Computed values

| Formula | Space group | System | experiment | Theory | Result |
|---|---|---|---|---|---|
| Si3GeO8 | Cmmm | substitutional Al on the Si site (site 2 of 2), on 1 of 6 sublattice sites | - | r2SCAN | a-axis lattice constant 5.993 Å; unit-cell edge length b 6.079 Å; unit-cell edge length c 5.481 Å; mean distance between the dopant and its 6 nearest neighbours 1.862 Å; volume change per atom 1.872 % |
| CdAs2 | I4122 | - | a = 7.954, c = 4.678 Å | r2SCAN | a-axis lattice constant 8.052 Å; unit-cell edge length c 4.711 Å |